DFT results

crystal & symmetry & system & functional & remark & result & experimental value \\
\hline
Mn$_{3}$Ni$_{2}$O$_{8}$ & P6$_{3}$mc & temperature: 300 & r2SCAN+U+rVV10 & - & r2SCAN+U BTE 4ph share of heat-carrying phonon scattering at T = 300 K 3.0 %; r2SCAN+U BTE phonon MFP at 50% thermal conductivity accumulation at 300 K 32.6 nm & - \\
SnPb$_{4}$TeS$_{4}$ & R3m & - & r2SCAN+rVV10 & - & modulus of rigidity 31 GPa; Young's modulus of elasticity 78 GPa & - \\
BaPdS2 & Cmcm & carriers: electrons & full matrix elements in PBEsol, on HSE06's bands & - & μ$_{n}$ computed using full matrix elements 27 cm²/(V s) & - \\
Ga$_{3}$Sr$_{5}$ & I4/mcm & - & DFT (r2SCAN) & - & modulus of rigidity 13 GPa; Young's modulus of elasticity 33 GPa & - \\
X1-gadolinium orthosilicate & - & - & hybrid DFT (HSE06) & - & theoretical minimum vertical gap between the valence and conduction bands 6.60 eV & band gap = 5.95 eV \\
(0001)-oriented Zr$_{5}$Ge$_{2}$Te$_{4}$ surface & R-3m & - & r2SCAN+D4 & - & E$_{surf}$ 0.17 J m⁻² & - \\
Sc2S3 & Fddd & (100) surface & DFT (r2SCAN) & - & E$_{vac}$ − E$_{VBM}$ 5.83 eV & - \\
K$_{2}$Mn$_{3}$H$_{4}$P$_{4}$O$_{12}$ & R-3m & - & r2SCAN+U & - & B$_{0}$ 71 GPa & - \\
double perovskite barium indium niobate & - & - & r2SCANh, of the electrons alone, at long wavelengths & - & optical anisotropy Δn 0.000; refractive index 2.082 & - \\
Al$_{3}$Sc$_{7}$ & Immm & - & DFT (r2SCAN) & - & theoretical band-gap energy 0.00 eV & - \\
HgBa$_{2}$I$_{6}$ & P2$_{1}$/c & - & hybrid DFT (HSE06) & - & theoretical minimum vertical gap between the valence and conduction bands 2.61 eV; theoretical band gap including spin-orbit coupling 2.47 eV & - \\
ordered ZnTe$_{0.25}$S$_{0.75}$ & R3m & - & G0W0@r2SCAN & - & onset energy of fast electron-initiated impact ionization (G0W0) 7.91 eV; theoretical G0W0 band gap used for the impact ionization rates 1.52 eV; G0W0 onset of fast hole-initiated impact ionisation 11.6 eV; one-shot GW lifetime of electrons 15 eV above the bottom of the conduction band 0.67 fs & - \\
MgZn2As2 & P-3m1 & - & hybrid DFT (HSE06) & - & theoretical band-gap energy 0.70 eV & - \\
Sr$_{2}$SiS$_{4}$ & P2$_{1}$ & temperature: 600, bands: hse06, carriers: holes, doping: 19 & derived from AMSET without the carriers' screening of phonons (r2SCAN's bands fitted to HSE06's, with spin-orbit coupling), and from the phonons' Boltzmann equation (r2SCAN+rVV10) & - & maximum p-type thermoelectric figure of merit at 600 K (κ$_{L}$ scaled from 300 K) 0.276 & - \\
Al2GeO5 & Cmcm & - & r2SCANh & without LO-TO splitting & highest-frequency Γ mode without LO–TO splitting 938 1/cm & - \\
defect chalcopyrite mercury gallium telluride & - & - & Boltzmann equation in r2SCAN+rVV10 & - & off-diagonal fraction κ$_{OD}$/κ$_{L}$ at 300 K (BTE, r2SCAN) 2.21 %; ratio of largest to smallest principal lattice thermal conductivity at 300 K from the phonon Boltzmann equation at the r²SCAN level 1.03; r2SCAN BTE phonon thermal conductivity κ$_{ph}$ in the direction of poorest heat conduction at 300 K 1.88 W/mK; mean relative phonon linewidth at 300 K (BTE, r2SCAN) 1.39 %; orientation-averaged phonon thermal conductivity at 300 K from r²SCAN Boltzmann transport calculations 1.92 W/mK & - \\